First-principles data

1. Ga7P6As (R3m), +2.25% shear strain between [0001] and [1-100]: DFT (PBE) mean distance to the nearest neighbour 2.387 Å, shortest distance from P to its first shell of neighbours 2.379 Å, longest distance from P to its first shell of neighbours 2.398 Å
2. ordered Si0.5Ge0.25Sn0.25 (R3m, No. 160), -1.2% (0001) biaxial strain: DFT (PBEsol) lattice constant a 4.014 Å, lattice constant c 20.22 Å, density 4.369 g/cm³, mean distance to the nearest neighbour 2.435 Å, shortest distance from Sn to its first shell of neighbours 2.548 Å, longest distance from Sn to its first shell of neighbours 2.591 Å
3. TaCo2As12 (C2/c, No. 15): DFT (PBE) volume 18.6 Å³ per atom
4. Mg2HfZrO6 (P4/mmm, No. 123): DFT (PBE) (remark: doubtful) hole mass (harmonic mean over directions) 1.645 m_e
5. SiP2O7 (silicon diphosphate) (P63/m, No. 176), relaxed from P63/m: MACE-MPA-0+D3(BJ) (machine-learned potential) formation energy -2.52 eV per atom
6. rocksalt indium mononitride (Fm-3m, No. 225): SCAN computed band gap 0.36 eV; vs experiment: InN (phase not stated): band gap 0.7 eV (approximate, revised value)
7. HfWTi2O8 (C222, No. 21), +3% (001) biaxial strain: DFT (PBEsol) computed band gap 0.00 eV
8. ZrTiSn2S8, atomically thin sheet, ε_biax = +3% in plane: DFT (PBEsol) energy relative to the unstrained cell 15.01 meV/atom, mean in-plane stress, positive in tension 2.188 N/m
9. Zn2CdGa2GeO8 (Cm, No. 8), uniaxially strained by -0.5% along [010]: HSE06@PBE computed band gap 2.23 eV
10. PbTiO2S (Pmm2, No. 25): DFT (PBEsol) computed smallest direct gap 0.879 eV
11. SnGeSb2Te5 (Cm), +2% uniaxial strain along [001]: DFT (r2SCAN) energy relative to the unstrained cell 1.223 meV/atom, uniaxial stress, positive in tension 0.600 GPa
12. B2 NbRu: SCAN volume 15.6 Å³ per atom; vs experiment: volume 16.14 Å³/atom (diffraction)